We ran rigid-ion Morse (force field) on cubic perovskite BaSnO₃ (initial space group: Pm-3m) and found that its Voigt–Reuss–Hill shear modulus is 92.23 GPa, its Young's modulus (Voigt–Reuss–Hill average) is 230.7 GPa, its c11 is 267.3 GPa, its c12 is 97.52 GPa, its c44 is 97.49 GPa and its Voigt-Reuss-Hill Poisson ratio ν_VRH is 0.251. Experiment gives it a shear modulus of 99.9 GPa (polycrystal, 95% dense, ultrasonic pulse-echo), a Young's modulus of 244 GPa (cubic, ceramic, 298 K, about 95% dense) and a Poisson's ratio of 0.22 (cubic, ceramic). We ran vdW-DF-C09 on ScIn₂Al₃N₆ in P3m1, trigonal and found that its orientationally averaged effective hole mass (harmonic average) is 0.589 m0. We ran EAM (force field) on isoferroplatinum (Pt₃Fe) and found that its V/N is 13.9 Å³ per atom. Measurements on it find a volume of 14.42 Å³/atom (diffraction). When KCrS2 in R-3m is calculated with AM05, the calculated energy gap is 0.98 eV. We ran PBE on Ga2NAs in P3m1 (on the lattice of Ga2NP) and found that its density of electronic states g(E) within roughly 0.2 eV on either side of the Fermi level is 0.096 states/eV per atom. We ran PBE+D3(BJ) on Mo₃VS₈ in Imm2, orthorhombic and found that its density of electronic states g(E) within roughly 0.4 eV on either side of the Fermi level is 0.244 states/eV per atom. When Mg2CdZn5Se8 in R3m (-3% biaxial strain in the (0001) plane, other dimensions held) is calculated with PBE, the orientationally averaged effective hole mass (harmonic average) is 0.439 m0, the strain-induced change in total energy is 18.91 meV per atom and the ⟨σ_∥⟩ (tension positive) is -4.121 GPa. We ran PBE+D3(BJ) on Hf₂ZrS₆ in R3̄, rhombohedral (under biaxial strain of +0.75% in the (0001) plane) and found that its out-of-plane strain ε_⊥ for the (0001) orientation is -0.297 %. We ran PBEsol on FePdAs₂Se₂ in P2₁, monoclinic (under 2.5 GPa) (remark: doubtful) and found that its orientationally averaged effective hole mass (harmonic average) is 0.860 m0. When Ba₂HfPbO₆ in P4/mmm, tetragonal (uniaxial strain ε = -1.2% along [001]) is calculated with PBEsol, the average electron effective mass is 0.18 m0. We ran PBE on ScGaAl₆N₈ in C2/m, monoclinic and found that its average electron effective mass is 0.64 m0. We ran PBE+SOC on MgGePBi in R3m, rhombohedral (uniaxial strain ε = -1.6% along [11̄00]) (remark: doubtful) and found that its density of electronic states g(E) within roughly 0.2 eV on either side of the Fermi level is 0.368 states/eV per atom. When Sr₂CdWS₆ in I4/m, tetragonal is calculated with PBEsol, the ΔE_f is -1.03 eV/atom. We ran rev-vdW-DF2 on K₂Pb₂PSb in P3m1, trigonal and found that its calculated smallest direct gap is 0.418 eV. We ran r²SCAN on a two-dimensional crystal of SnSe₂ (remark: without LO-TO splitting) and found that its top zone-centre optical mode is 261 1/cm. We ran LDA on AlB₃N₃P in P3m1, trigonal (under 1 GPa) and found that its density of electronic states g(E) within roughly 0.2 eV on either side of the Fermi level is 0.089 states/eV per atom.